Calculated properties

Task: estimate the PBE+D3(BJ) result for a 2D slab of BiSbSe$_3$.
Answer: energy of formation -0.26 eV/atom

Task: estimate the revPBE result for monoclinic MgZnSi$_2$O$_6$ [Cm, No. 8] (1 + 1 superlattice).
Answer: energy of formation -2.14 eV/atom

Q: What does PET-OMat-S+D3(BJ) (machine-learned potential) give for orthorhombic Ca$_2$SrMgSi$_2$ [Pmc2$_1$, No. 26] (1 + 1 superlattice)?
A: The volume is 25.5 Å³/atom.

Q: What does EAM (force field) give for CoPtPdNi [Pmmm]?
A: The bulk modulus is 210 GPa.

Task: estimate the WC result for FeB-type zirconium monosilicide (remark: doubtful: it includes the strain energy of another functional's geometry).
Answer: energy of formation -1.01 eV/atom
Experimentally, it has a formation enthalpy of -37 kcal/mol (FeB type, 298 K).

Task: estimate the PET-OMat-S (machine-learned potential) result for monoclinic Cd$_2$ZnHgS$_2$Se$_2$ [Pm, No. 6] (1 + 1 superlattice).
Answer: volume 26.6 Å³/atom

Task: estimate the DFT-r2SCAN result for hexagonal MnNiSi.
Answer: net moment 0.97 μB/atom
In experiments on MnNiSi (Pnma), the saturation moment per atom is 0.8733 μB (saturation magnetization).

Q: What does DFT-HSE06 give for a 2D slab of WSTe (two layers, turned 180°, S over Te) (remark: doubtful)?
A: The ionization energy is 3.44 eV.

Q: What does DFT-r2SCAN give for cubic barium titanium oxide [Pm$\bar{3}$m, No. 221]?
A: The volume is 12.7 Å³/atom.
Experiment gives it a volume of 12.86 Å³/atom (diffraction).

Q: What does DFT-PBEsol give for FeCo2Ni [P3m1]?
A: The net moment is 1.54 μB/atom.

Task: estimate the DFT-PBE result for orthorhombic Ti₂MoWCN [Imm2] (1 + 1 superlattice).
Answer: density of states within about 0.4 eV of the Fermi level 0.713 states/eV per atom

Task: estimate the DFT (LDA) result for a 2D slab of PtSSe (two layers, parallel, Se over Pt).
Answer: calculated band gap 0.70 eV